Calculated properties

r2SCAN+D3(BJ) gives Bi substituting for Mg in wurtzite MgSe in P63mc (1 in 24) a M$_{tot}$ per cell of 1 μ_B and a largest local spin magnetic moment μ$_{spin}$ of 0.374 μ_B.
DFT (LDA) predicts that NbMoS$_{2}$Se$_{2}$ in Cm has a N(E) within ~0.2 eV of E$_{F}$ of 0.583 states/eV per atom.
rev-vdW-DF2 predicts that the neutral Vac$_{\mathrm{S}}$ defect (site 4 of 8) in TaWV$_{2}$S$_{8}$ in P3m1 (36-atom supercell) has a N(E) within ~0.4 eV of E$_{F}$ of 0.466 states/eV per atom, a spin polarization ratio near the Fermi energy of -12.61 %, a M$_{tot}$ per cell of 4.834 μ_B and a largest local spin magnetic moment μ$_{spin}$ of 0.764 μ_B.
DFT (LDA) predicts that the (101) surface of BaAl2Si2 in I4/mmm (8.0 Å film) (remark: doubtful: it includes the strain energy of another functional's geometry) has a surface energy per unit area of 0.9 J m⁻².
r2SCAN+D4 gives the (001) surface of BaSe3 in Cmcm (8.8 Å film) a theoretical minimum direct band gap of 0.829 eV. When bulk BaSe3 (P-421m) is measured, the smallest direct gap is 1.7 eV (powder, optical absorption edge).
DFT-HSE06 gives the (100) surface of Au2Zn2In in I4/mmm (9.2 Å film) a N(E) within ~0.2 eV of E$_{F}$ of 0.281 states/eV per atom.
BEEF-vdW predicts that Pd$_{6}$NiIn$_{5}$ in Immm (remark: doubtful: it includes the strain energy of another functional's geometry) has a formation energy per atom of -0.4 eV per atom.
DFT-PBEsol gives a MnFeCoNi(100) slab in I$\bar{4}$m2 (5.2 Å thick) a work function Φ of 4.7 eV.
r2SCAN+SOC predicts that a TaPd$_{3}$(100) slab in Pmmn (6.8 Å thick) has a N(E) within ~0.2 eV of E$_{F}$ of 0.438 states/eV per atom.
DFT-r2SCAN gives a HgZnTe$_{2}$(110) slab in I$\bar{4}$2d (13.4 Å thick) a VBM depth below vacuum of 5.3 eV.
OFR2 gives Pt$_{3}$Sb$_{2}$ in Ibam a theoretical energy band gap of 0.0 eV.
DFT-HSE06 predicts that the neutral V$_{\mathrm{I}}$ defect in caesium calcium iodide in R$\bar{3}$c (30-atom supercell) has a theoretical largest E$_{g}$ near the Fermi energy of 3.091 eV, a theoretical energy gap between occupied and unoccupied states of 0.662 eV, a M$_{tot}$ per cell of 1 μ_B and a largest local spin magnetic moment μ$_{spin}$ of 0.078 μ_B.